Simulation summary

Crystal & Space group & System & Theory & Remark & Result & lab value \\
\hline
Mg-In compound Mg$_{3}$In & Pm$\bar{3}$m & on the lattice of Ag3In & LDA & - & DOS within ~0.2 eV of E$_{F}$ 0.350 states/eV per atom; Fermi velocity averaged over the Fermi surface 10.03 10⁵ m/s & - \\
Ca-Mg-Mn compound CaMg$_{4}$Mn & P$\bar{6}$m2 & - & PBEsol & doubtful: it includes the strain energy of another functional's geometry & ΔH$_{f}$ 0.28 eV atom⁻¹ & - \\
ordered GeSe$_{0.75}$Te$_{0.25}$ & P4mm & - & rev-vdW-DF2 & - & ΔH$_{f}$ -0.20 eV atom⁻¹ & - \\
Ag-In compound AgIn$_{2}$ & P6/mmm & - & PBE & - & V/N 23.9 A^3/atom & AgIn2 (I4/mcm): volume 22.17 Å³/atom (diffraction) \\
ordered In$_{0.5}$Al$_{0.5}$P & R3m & -2.4% uniaxial strain along [11-20] & r2SCAN & - & a-axis lattice constant 4.022 Å; length of lattice vector c 39.69 Å; calculated density 3.713 g/cm³; avg. NN distance r$_{NN}$ 2.420 Å; shortest Al–neighbor distance in the first coordination shell 2.355 Å; d$_{max}$ from Al to its first coordination shell 2.434 Å & - \\
VSiC$_{2}$ & P3m1 & - & MACE-MPA-0 (machine-learned potential) & - & lowest zone-centre optic mode frequency (negative when imaginary) 181.1 1/cm & - \\
GeSiO4 & P21/c & +2.25% uniaxial strain along [001] & HSE06@PBE & - & calculated minimum direct band gap 4.993 eV & - \\
δ-TiH$_{2}$ & Fm$\bar{3}$m & +2.4% uniaxial strain along [111], other dimensions held & r2SCAN & without LO-TO splitting & highest-frequency Γ mode without LO–TO splitting 1320 1/cm & - \\
NaBiS2 & P-6m2 & - & PBEsol & - & conduction-band effective mass 0.24 m_0 & - \\
LiSbTe$_{2}$ & R$\bar{3}$m & - & PET-OMAD-S (machine-learned potential) & - & ΔH$_{f}$ -0.44 eV atom⁻¹ & - \\
ZrSi3O8 & P2/m & - & rigid-ion Morse (force field) & - & V/N 9.4 A^3/atom & - \\
Co3Pd3In2Sn2 & Pmm2 & on the lattice of Co3Pd3In2Bi2 & r2SCAN & - & DOS within ~0.2 eV of E$_{F}$ 0.565 states/eV per atom; electron spin polarization in an energy window around E$_{F}$ -28.75 %; maximum site-projected spin moment 1.781 Bohr magnetons & - \\
Ga3As2Sb & I-4m2 & - & r2SCAN & - & Θ$_{D}$ (elastic) 316.4 K & - \\
niobium tungsten tin selenide (NbWSn$_{2}$Se$_{8}$) & P3m1 & at 6 GPa & PBE & - & DOS within ~0.4 eV of E$_{F}$ 0.403 states/eV per atom & - \\
spinel ZnGa2O4 & Fd-3m & +1.2% uniaxial strain along [111] & LDA & - & strain energy per atom 1.317 meV/atom; stress along the uniaxial loading direction (positive for tension) 3.474 GPa & - \\
silver lithium tantalum sulfide (AgLiTa$_{2}$S$_{6}$) & Cmmm & at 1.5 GPa & revTPSS & - & DOS within ~0.2 eV of E$_{F}$ 0.202 states/eV per atom & - \\
defect chalcopyrite In$_{2}$CdTe$_{4}$ & - & +1.6% uniaxial strain along [001] & r2SCAN & - & static dielectric constant 11.4 & - \\
copper zinc tin sulfide (Cu$_{2}$ZnSnS$_{4}$) & I$\bar{4}$2m & +0.8% uniaxial strain along [001] & PBEsol & - & V/N 19.5 A^3/atom & unstrained Cu2ZnSnS4 (I-4): volume 20.02 Å³/atom (293 K, diffraction) \\
hafnium titanium niobium nitride (Hf$_{2}$TiNbN$_{4}$) & Pmmm & -2% biaxial strain in the (100) plane & PW91 & - & calculated E$_{g}$ 0.00 eV & - \\
ZrHfCN & Cm & -1.6% uniaxial strain along [100] & LDA & - & DOS within ~0.4 eV of E$_{F}$ 0.230 states/eV per atom; strain energy per atom 4.311 meV/atom; stress along the uniaxial loading direction (positive for tension) -7.010 GPa & - \\
Rb5Cl3Br2 & Immm & - & optB88-vdW & - & ΔH$_{f}$ -2.29 eV atom⁻¹ & - \\
Sn$_{2}$CO$_{6}$ & C222 & - & MACE-MPA-0 (machine-learned potential) & doubtful: it relaxed to a cell whose proportions differ from the given one's by over 8% & V/N 16.8 A^3/atom & - \\
lead yttrium gallium oxide (PbYGaO$_{4}$) & I4mm & - & PBEsol & doubtful: it relaxed to a cell whose proportions differ from the given one's by over 8% & conduction-band effective mass 0.47 m_0 & - \\
copper niobium oxide (CuNbO$_{3}$) & C2/m & - & PBE+D2 & doubtful: it includes the strain energy of another functional's geometry & structural energy difference relative to the R$\bar{3}$c form 61.41 meV/atom & - \\